Simulation summary

SiO$_2$ [Ima2]
functional: PBEsol
remark: without LO-TO splitting
top zone-centre optical mode: 1204 cm-1
expt.: SiO2 (rutile (stishovite), P42/mnm): highest zone-centre phonon = 967 cm⁻¹ (Raman scattering)

Al$_2$NP [P-4m2]
functional: r2SCAN
remark: without LO-TO splitting
top zone-centre optical mode: 620 cm-1

Li2BaCaAs2 [P-3m1]
functional: PBEsol
remark: without LO-TO splitting
top zone-centre optical mode: 396 cm-1

Sn3Si2 [I41/amd]
functional: PBEsol
remark: without LO-TO splitting
top zone-centre optical mode: 371 cm-1

TiGeS2Se2 [C2/m], at the lattice parameters of SiGeS2Se2
functional: rVV10
remark: without LO-TO splitting
top zone-centre optical mode: 352 cm-1

GaNi$_2$Mg [P4/mmm]
functional: PET-OMat-S (machine-learned potential)
remark: without LO-TO splitting
top zone-centre optical mode: 339 cm-1

In$_2$Ba$_3$As$_3$P [C2]
functional: PET-OMat-S (machine-learned potential)
remark: without LO-TO splitting
top zone-centre optical mode: 275 cm-1

MoOBr$_2$I$_2$ [C2/m], (001) biaxial strain, ε$_∥$ = +1.5%, ε$_⊥$ = 0
functional: r2SCAN+rVV10
remark: without LO-TO splitting
top zone-centre optical mode: 426 cm-1